DFT results

With r2SCAN, we obtain for orthorhombic Sr2Ti2O5 (Pmmm) a volume per atom of 13.3 Å³ per atom.
With r2SCAN+D3(BJ), we obtain for triclinic C6H17AsN2O5 (P-1) (remark: doubtful: the cell isn't fully relaxed) a volume per atom of 8.1 Å³ per atom. In experiments on C6H17AsN2O5 (P-1), the volume is 8.40 Å³/atom (120 K, diffraction).
With PET-OMat-S (machine-learned potential), we obtain for monoclinic In4CuO7 (C2/m) (pressurized to 8 GPa) a volume per atom of 11.8 Å³ per atom.
Calculations on tetragonal AuCd2InSe4 (I-42m) with HSE06 yield a volume per atom of 28.3 Å³ per atom.
With EAM (force field), we obtain for FePd2Ni5 (I4/mmm) a volume per atom of 12.1 Å³ per atom.
With r2SCAN, we obtain for trigonal InGa3Al4N8 (P3m1) (pressurized to 6 GPa) a volume per atom of 11.1 Å³ per atom.
With r2SCAN, we obtain for cubic Ba2SrScO6 (Fm-3m) a volume per atom of 17.0 Å³ per atom.
Calculations on RbAg2TlSe2 (P-3m1) (P-3m1 order with 62% unlike pairs) with HSE06 yield a volume per atom of 28.7 Å³ per atom.
Calculations on monoclinic SrCaNi4F12 (C2/m) with CHGNet 0.3.0 (machine-learned potential) yield a volume per atom of 13.8 Å³ per atom.
Calculations on monoclinic LaZnSi2 (P2_1/m) (+1.5% uniaxial deformation along [100]) with r2SCAN yield a volume per atom of 20.1 Å³ per atom.
Calculations on ReNi7 (P-6m2) with LDA yield a volume per atom of 10.5 Å³ per atom.
With MACE-MPA-0 (machine-learned potential), we obtain for Pb2TeS (P4/mmm) a volume per atom of 31.8 Å³ per atom.
With SevenNet-0 (machine-learned potential), we obtain for orthorhombic Sc4Se (Cmce) a volume per atom of 24.1 Å³ per atom.
With r2SCAN+D3(BJ), we obtain for trigonal LaHBrI (P-3m1) a volume per atom of 27.7 Å³ per atom.
With EAM (force field), we obtain for rhombohedral Pt3Cu2 (R-3m) a volume per atom of 13.3 Å³ per atom.
With HSE06, we obtain for Rb2CaHgF6 (Fm-3m) a volume per atom of 18.6 Å³ per atom.
Calculations on rhombohedral Al2PbZrO6 (R3) (R3-ordered, unlike-pair fraction 54%) with r2SCAN yield a volume per atom of 11.1 Å³ per atom.
Calculations on cubic MnZn12 (Im-3) with PBEsol yield a volume per atom of 14.4 Å³ per atom.
Calculations on orthorhombic ordered In0.5Al0.5Bi (Fdd2) with PBEsol yield a volume per atom of 34.8 Å³ per atom.
With OFR2, we obtain for Nb2Co5NiAl4 (I4/mmm) a volume per atom of 12.1 Å³ per atom.
Calculations on Fe4PtNi (P6/mmm) (-1% biaxial strain in the (0001) plane) with PBEsol yield a volume per atom of 11.2 Å³ per atom.
With PBEsol, we obtain for tetragonal ScPt2Ga7 (I4/mmm) (biaxial ε∥ = +2.4%, (110) plane) a volume per atom of 17.4 Å³ per atom.
With r2SCAN, we obtain for tetragonal Ir8Ge (I4/mmm) a volume per atom of 14.4 Å³ per atom.
Calculations on trigonal Mg3Zn3S2Se4 (P3m1) (pressurized to 1 GPa) with PBEsol yield a volume per atom of 22.7 Å³ per atom.